Calculations on Ti2N2S in I4/mmm with SG4 yield a shear modulus (VRH average) of 36.35 GPa, a Hill Young's modulus EH of 100.6 GPa, a single-crystal elastic constant C11 of 186.2 GPa, a single-crystal elastic constant C12 of 141.8 GPa and a single-crystal elastic constant C13 of 107.5 GPa.
With GLLB-SC, we obtain for HgZn5S4Te2 in R3 a me* of 0.15 m_e.
Calculations on Al₃B₂P₃As₂ in R3m, #160 with optB86b-vdW (remark: doubtful: it includes the strain energy of another functional's geometry) yield a formation energy of -0.23 eV atom⁻¹.
Calculations on LT-zirconium(IV) molybdate (uniaxial strain ε = +1% along [010]) with PBEsol (remark: without LO-TO splitting) yield a highest Γ-point phonon frequency of 998 1/cm.
With HSE06, we obtain for Al₂B₄As₃Sb₃ in P3m1, #156 a calculated Eg of 1.07 eV.
Calculations on ZnTl₂GeS₄ in I-42m, #121 with PBEsol yield a formation energy of -0.49 eV atom⁻¹.
With PBEsol, we obtain for Ga₃AlSb₃P in R3m, #160 a shear modulus (VRH average) of 33.39 GPa, a Hill Young's modulus EH of 84.04 GPa, a highest Gamma-point phonon wavenumber of the calculated cell of 373.5 1/cm, an enthalpy of mixing ΔH_mix from the P-43m end members Ga₄Sb₃P and Al₄Sb₃P of 2.804 meV atom⁻¹, a ν_VRH of 0.258 and a theoretical Vickers hardness (Hv, empirical model) of 5.043 GPa.
Calculations on fluorite-type cobalt disilicide (uniaxial strain ε = -2% along [111]) with r²SCAN yield an average volume per atom of 12.4 Å³/atom. As measured, unstrained CoSi2 (Fm-3m) has a volume of 12.87 Å³/atom (diffraction).
Calculations on Ga3AlPAs3 in Pmm2 with r²SCAN yield a formation energy of -0.52 eV atom⁻¹.
Calculations on NiRh₂InC in P4/mmm, #123 (fixed MgRh₂NiC cell) with LDA (VWN) yield a density of states within about 0.2 eV of the Fermi energy of 0.732 states/eV per atom and a largest on-site spin moment of 0.000 μ_B.
Calculations on TaW4 in I4/m with HSE06 (remark: without LO-TO splitting) yield a highest Γ-point phonon frequency of 223 1/cm.
Calculations on CaTiV2O8 in I-4m2 with PET-MAD-S 1.6 (machine-learned potential) yield a shear modulus (VRH average) of 48.24 GPa, a Hill Young's modulus EH of 129.8 GPa, a single-crystal elastic constant C11 of 243.3 GPa, a single-crystal elastic constant C12 of 61.24 GPa, a single-crystal elastic constant C13 of 85.77 GPa and a single-crystal elastic constant C33 of 334.2 GPa.
With r2SCAN+SOC, we obtain for Au₂GeSe₃ in Imm2, #44 a density of states within about 0.2 eV of the Fermi energy of 0.266 states/eV per atom.
Calculations on SiSn in P6₃mc, #186 (biaxially strained by -1.5% in the (0001) plane, cell otherwise fixed) with r²SCAN yield an E_strain of 6.507 meV atom⁻¹ and an average in-plane normal stress (+ tensile, − compressive) of -2.643 GPa.
With r²SCAN, we obtain for Fe3Zn in R-3m a calculated Eg of 0.00 eV.
Calculations on V₃S₃SeTe₂ in Cm, #8 with HSE06+D3(BJ) yield a largest on-site spin moment of 1.231 μ_B.
With PET-OMAD-S (machine-learned potential), we obtain for Nb₃TaHf₂C₄ in C2, #5 a S-wave velocity of the polycrystalline material of 3.652 km s⁻¹ and a ΘD (elastic) of 505.1 K.
With HSE06, we obtain for Pt₅Rh in Cmmm, #65 (under biaxial strain of +1.5% in the (010) plane) an average volume per atom of 15.0 Å³/atom.
With rMS-RPBEl, we obtain for ScCaSb in P4/nmm, #129 a calculated Eg of 0.00 eV.
With HSE06, we obtain for NiFeHfSi₂ in I-4m2, #119 (uniaxial strain ε = -1.6% along [001]) (remark: without LO-TO splitting) a highest Γ-point phonon frequency of 557 1/cm.
Calculations on TiRh3 in Pm-3m (+3% uniaxial strain along [111]) with HSE06 yield a density of states within about 0.2 eV of the Fermi energy of 0.610 states/eV per atom, a ⟨vF⟩ of 5.496 10⁵ m/s, an E_strain of 16.37 meV atom⁻¹ and a uniaxial tensile stress (negative in compression) of 12.48 GPa.
Calculations on Pt₂Ge in P-62m, #189 (fixed Ni₂Ge cell) with PBEsol yield a basal-plane resistivity due to electron-phonon scattering at 300 K of 12.37 uOhm cm, a c-axis electron-phonon resistivity at 300 K of 6.433 uOhm cm, a total EPC strength λ of 0.203 and a conduction-electron mean free path at 300 K of 19.86 nm.
Calculations on SrBaKRbI₆ in R3, #146 with PBEsol yield a S-wave velocity of the polycrystalline material of 0.976 km s⁻¹ and a ΘD (elastic) of 89.22 K.
Calculations on LaSrSbS in R3m, #160 (fixed SrLaAsS cell) with HSE06 yield a calculated Eg of 0.26 eV.
Calculations on ZrW3Se7Te in P3m1 with rVV10 yield a bulk modulus of 47 GPa.
With AM05, we obtain for ferrous oxide in Cmcm, #63 a magnetization M of 0.00 Bohr magnetons per atom.
With r²SCAN, we obtain for TaLaSrBaO₆ in Cm, #8 an average volume per atom of 15.7 Å³/atom.
With PBEsol, we obtain for SnPbMg₂Se₄ in P2/m, #10 a density of 5.971 g cm⁻³, a ⟨dNN⟩ of 2.822 Å, a cell length a of 7.033 Å, a lattice parameter b of 4.063 Å, a c-axis lattice parameter of 7.116 Å and a conventional unit cell angle β of 109.2 deg.
Calculations on MgCdSe2 in P-4m2 with WC yield an average volume per atom of 27.1 Å³/atom.
With PBEsol+DMFT, we obtain for NiCaBa in P2₁/m, #11 a largest screened d-shell local moment in the paramagnetic phase of 0.085 μ_B, a max. d-shell μ_inst of 0.887 μ_B and a ratio of the quasiparticle effective mass to the band mass of 1.151.
With r²SCAN, we obtain for CuSbS in Pmn2₁, #31 an average volume per atom of 19.7 Å³/atom.
Calculations on LaYV2O8 in I-4 with PBEsol yield a low-frequency dielectric constant of 17.8.